Simulation summary

MgGa2S4 (Imma)
functional: DFT (r2SCAN)
optical dielectric constant calculated with r2SCAN: 6.79

ilmenite-type magnesium metastannate (R-3)
functional: DFT (r2SCAN)
optical dielectric constant calculated with r2SCAN: 3.57

B3 beryllium telluride
functional: DFT (r2SCAN)
optical dielectric constant calculated with r2SCAN: 6.89
measured: electronic permittivity = 6.9

ScIn3S6 (R3)
functional: DFT (r2SCAN)
optical dielectric constant calculated with r2SCAN: 7.72

Ba5OS4 (I4)
functional: DFT (r2SCAN)
optical dielectric constant calculated with r2SCAN: 4.33

La3ScO6 (R-3)
functional: DFT (r2SCAN)
optical dielectric constant calculated with r2SCAN: 4.11

Ba3In2P4 (C2/c)
functional: DFT (r2SCAN)
optical dielectric constant calculated with r2SCAN: 8.46

Rb2NaYCl6 (Fm-3m)
functional: DFT (r2SCAN)
optical dielectric constant calculated with r2SCAN: 2.54